We ran vdW-DF2 on Ti3TaNb2GeSi2 (Amm2) and found that its volume is 17.0 A^3/atom.
When Ba4Mg4PbGe3 (I4mm) is calculated with PBEsol, the volume is 29.2 A^3/atom.
When La₂ScGe₂ (P4/mbm) is calculated with PBEsol, the volume is 25.2 A^3/atom.
When ZnSiO₃ (Ibam) is calculated with PBEsol (remark: doubtful: the cells may differ in a second way, such as a distortion that only some of them made, so their differences needn't come from the stated change), the volume is 14.1 A^3/atom. In experiments on ZnSiO3 (C2/c), the volume is 11.05 Å³/atom (diffraction).